First-principles data

BLYP predicts that PbZn3Se2Te2 (space group Amm2) has an electron effective mass m* of 0.29 m₀.
DFT (r2SCAN) predicts that IrGe (space group P4/nmm) (on the lattice of NiGe) has a basal-plane ρλ of 6.503 10⁻¹⁶ Ω m² and a ρλ figure of merit for c-axis transport of 11.28 10⁻¹⁶ Ω m².
optPBE-vdW predicts that GaTiZr4 (space group P4/mmm, #123) has a density of states within about 0.4 eV of the Fermi energy of 1.244 states/eV per atom.
hybrid DFT (HSE06) predicts that GaInFeMn (space group Pmmm, #47) (-2% biaxial strain in the (010) plane) has a lowest optical phonon frequency at Γ (imaginary shown as negative) of 94.96 cm-1.
DFT-LDA predicts that SrCu2O2 (space group I41/amd) (+2% uniaxial strain along [001]) has a theoretical lowest direct band-gap energy E_dir of 1.786 eV. As measured, unstrained SrCu2O2 (I41/amd) has a band gap of 3.3 eV (298 K).
r2SCAN+D3(BJ) gives ordered CdSe0.5Te0.5 (space group P3m1, #156) an atomic volume of 31.5 Å^3/atom.
DFT (r2SCAN) predicts that scheelite-type hafnium germanate (+2.4% biaxial strain in the (001) plane, other dimensions held) (remark: without LO-TO splitting) has a maximum zone-center phonon frequency (no LO-TO splitting) of 747 cm-1.
WC gives Ni2PdRuSi2 (space group P4mm, #99) a density of states within about 0.2 eV of the Fermi energy of 0.568 states/eV per atom.
SCAN gives 3C-metallic silver (-0.8% uniaxial strain along [111]) an atomic volume of 16.9 Å^3/atom. Measurements on unstrained Ag (Fm-3m) find a volume of 17.05 Å³/atom (293 K, diffraction).
BLYP gives TaBa2RbO5 (space group Immm, #71) (remark: doubtful) a hole conductivity effective mass (directional harmonic mean) of 3.078 m₀.
PET-OMat-S (machine-learned potential) gives AgRuNb2 (space group P4/mmm, #123) a bulk elastic modulus of 186 GPa.
DFT (PBEsol) gives Ru3P2 (space group P-3m1, #164) a lowest optical phonon frequency at Γ (imaginary shown as negative) of 155.2 cm-1.
DFT (PBEsol) predicts that Bi4Sc6SeS (space group C2/m, #12) has a formation enthalpy of -1.05 eV atom⁻¹.
SevenNet-l3i5 (machine-learned potential) predicts that Sn2Ca6O (space group Fm-3m, #225) has an atomic volume of 26.9 Å^3/atom.
hybrid DFT (HSE06) predicts that Zn6AuPdIr4 (space group I4/mmm, #139) (+2% uniaxial strain along [001]) has an atomic volume of 14.1 Å^3/atom.
SCAN+rVV10 gives TiZrHf2S4Se4 (space group P1, #1) a formation enthalpy of -1.59 eV atom⁻¹.